Compound	Space group	System	observed	Theory	Remark	Result
C1 Cr1 Si1 Ti1	R3m	-	-	LAK	-	density of states within about 0.2 eV of the Fermi level 0.885 states/eV per atom; mean Fermi velocity 2.472 10⁵ m/s
18R-zinc sulphide	R3m	-	ZnS (P63mc): volume = 19.81 Å³/atom (diffraction)	DFT (LDA)	-	volume 19.0 Å³ per atom
TiSiO4 (titanium orthosilicate)	F-43m	at 5 GPa	-	DFT-PBE	-	volume 20.1 Å³ per atom
CaSO4	F-43m	-	-	DFT-PBEsol	-	lowest optical phonon at the zone centre (negative if imaginary) -32.08 cm⁻¹
S2 Se4 Sn3	P-3m1	P-3m1 atomic arrangement with 33% mixed pairs	-	DFT-HSE06	-	computed band gap 1.25 eV
Li2TaPO6	R3	-	-	SevenNet-0 (machine-learned potential)	-	elastic constant C44 127.7 GPa; Poisson's ratio (Hill average) 0.237; longitudinal speed of sound in a polycrystal 7.385 km/s; transverse speed of sound in a polycrystal 4.333 km/s; elastic Debye temperature 685.5 K
Cd1 Mg1 S1 Te1	R3m	+0.5% (11-20) biaxial strain	-	DFT-PBE	doubtful	mean electronic relative permittivity 6.335; long-wavelength refractive index (mean over directions) 2.517
PdBr2 (palladium bromide)	R-3m	at the lattice parameters of NiBr2	-	rev-vdW-DF2	-	mean distance to the nearest neighbour 2.632 Å; mean distance from the Pd site to its 6 nearest neighbours 2.632 Å